In4GaP5 in I-4, no. 82, [100] axis strained uniaxially by -4.5% | HSE06 hybrid DFT | calculated band gap: 1.45 eV; vs experimental value: unstrained Ga0.2In0.8P (alloy, F-43m): band gap = 1.54 eV (single crystal, 300 K, direct, absorption)
ZnGeAs2 in P-4m2 | rev-vdW-DF2 | calculated band gap: 0.00 eV; vs experimental value: ZnGeAs2 (I-42d): band gap = 1.15 eV
HfZrS4 in P2/m, no. 10, (001)-plane biaxial strain: -0.8% | vdW-DF-C09 | calculated band gap: 0.75 eV
Pb4Ge3Si3 in Imm2, no. 44 | r2SCAN meta-GGA | calculated band gap: 0.00 eV
Hg3In3As2PSe3 in Cm, no. 8, (010)-plane biaxial strain: +3% | HISS+SOC | calculated band gap: 0.35 eV
CdZnS2 in P-4m2, no. 115 | PBE0 | calculated band gap: 3.12 eV
Ca2AuAs in Fm-3m, no. 225 | MS2 | calculated band gap: 0.25 eV
Y2SbTe in R3m | mBEEF | calculated band gap: 0.00 eV
HfSnO4 in C2/c, +1.5% biaxial strain in the (100) plane | DFT (PBEsol) | calculated band gap: 2.89 eV
InScO2 in C2/m, no. 12 | r2SCAN meta-GGA | calculated band gap: 0.00 eV
BaSrTa2N2O4 in I4mm | DFT (PBEsol) | calculated band gap: 0.94 eV; vs experimental value: BaSrTa2N2O4 (alloy, Pm-3m): band gap = 1.95 eV (diffuse reflectance)
Rb5NaSOTe in P4mm, no. 99 | GW (G0W0 from HSE06) | calculated band gap: 2.61 eV
ZrOSe in P4/nmm | SCAN+rVV10 | calculated band gap: 0.99 eV
Al2STe2 in Imm2, no. 44 | HSE06 hybrid DFT | calculated band gap: 3.24 eV
Ni2GaAl in P63/mmc, no. 194 | HISS | calculated band gap: 0.00 eV
RuAuSn4 in P4/mmm | HSE06 hybrid DFT | calculated band gap: 0.00 eV
ilmenite-type CaSnO3 | DFT-LDA | calculated band gap: 3.10 eV; vs experimental value: band gap = 4.4 eV (powder, optical absorption)
CdGaAsS in R3m, no. 160, (0001) biaxial strain, ε∥ = +2%, ε⊥ = 0 | evGW0@PBEsol | calculated band gap: 1.19 eV
Rb2AuH5 in I4mm | DFT (PBEsol) | calculated band gap: 1.62 eV
BaSnS2 in Pm, no. 6 | r2SCAN meta-GGA | calculated band gap: 1.03 eV; vs experimental value: BaSnS2 (monoclinic, P21/c): band gap = 2.4 eV
ZnZrF6 in R-3, no. 148, [0001] axis strained uniaxially by +0.8% | ωB97X | calculated band gap: 13.59 eV
Ga4Al2P3As3 in P-4m2, no. 115, [100] axis strained uniaxially by +1.5% | rVV10 | calculated band gap: 1.12 eV
SrCO3 in R3m, no. 160, +1.5% [0001] uniaxial strain, lateral dimensions fixed | PBE0-1/3 | calculated band gap: 7.79 eV
Ca2Pd2Mg in Immm, no. 71 | DFT (PBEsol) | calculated band gap: 0.00 eV
Mg3Ir2RhSi3 in P-62m, no. 189 | HSE06 hybrid DFT | calculated band gap: 0.00 eV
Sn2HfGeP4 in Cm, no. 8 | HSE06 hybrid DFT | calculated band gap: 0.96 eV
V3S2 in I4/mmm | r2SCAN+D3(BJ) | calculated band gap: 0.00 eV
Ti3Ru2In3 in P-62m, no. 189 | DFT (PBEsol) | calculated band gap: 0.00 eV
YTiAg4 in Cmmm, on the lattice of YScAg4 | PBEsol+DMFT | calculated band gap: 0.00 eV
Cd5SeTe4 in R3m, no. 160 | HSE06 hybrid DFT | calculated band gap: 1.24 eV; vs experimental value: Cd5SeTe4 (alloy, F-43m): band gap = 1.43 eV (photoluminescence)
LuAgSSe in R-3m, +1.5% biaxial strain in the (11-20) plane | HSE06 hybrid DFT | calculated band gap: 2.22 eV
Y2LuInO in P4/mmm, no. 123 | HSE06 hybrid DFT | calculated band gap: 0.00 eV